[GGA-PBEsol] HfW3C2 (space group P63/mmc), +2% biaxial strain in the (0001) plane: volume per atom = 13.4 A^3/atom
[GGA-PBE] CdGeSi2O7 (space group C2): volume per atom = 11.3 A^3/atom
[GGA-PBE] InAlAsSb (space group Pmm2), +0.5% (001) biaxial strain: volume per atom = 29.6 A^3/atom
[r²SCAN] HfTi4N5 (space group I4/m): volume per atom = 10.0 A^3/atom
[revPBE+D3] Na2O (space group Pnma): volume per atom = 13.2 A^3/atom [lab value: Na2O (Fm-3m): volume = 14.25 Å³/atom (diffraction)]
[PET-OMat-S (machine-learned potential)] MgGePb2N4 (space group Ama2): volume per atom = 15.8 A^3/atom
[GGA-PBE] Sr2Co2O5 (space group P4/mmm), NM calculation: volume per atom = 12.1 A^3/atom [lab value: Sr2Co2O5 (Ima2): volume = 13.36 Å³/atom (diffraction)]
[PW91] Mg2HgZn2O5 (space group R3m): volume per atom = 13.4 A^3/atom
[r²SCAN] TaTiC2 (space group P4/mmm): volume per atom = 10.7 A^3/atom
[PET-OMAD-S (machine-learned potential)] Ti2NbTa2C5 (space group R3m), -0.75% [0001] uniaxial strain: volume per atom = 10.5 A^3/atom
[GFN1-xTB (tight binding)] anti-CdI2-type Ti2O (space group P-3m1), under 2 GPa: volume per atom = 12.4 A^3/atom
[PET-MAD-S 1.6 (machine-learned potential)] CuAu-ordered Ga2PAs (space group P-4m2): volume per atom = 21.5 A^3/atom
[MACE-MPA-0 (machine-learned potential)] C49 TiSi2, -2% [010] uniaxial strain: volume per atom = 14.1 A^3/atom [lab value: unstrained TiSi2 (Fddd): volume = 14.14 Å³/atom (diffraction)]
[DFT-LDA] Ti2Sn2S7Se (space group P3m1): volume per atom = 20.1 A^3/atom
[r²SCAN] Y2GeSiO7 (space group Cm): volume per atom = 13.6 A^3/atom
[SevenNet-0 (machine-learned potential)] Cu3TeS3Cl (space group R3m), -0.8% biaxial strain in the (0001) plane: volume per atom = 20.3 A^3/atom [lab value: unstrained Cu3TeS3Cl (R3m): volume = 20.25 Å³/atom (diffraction)]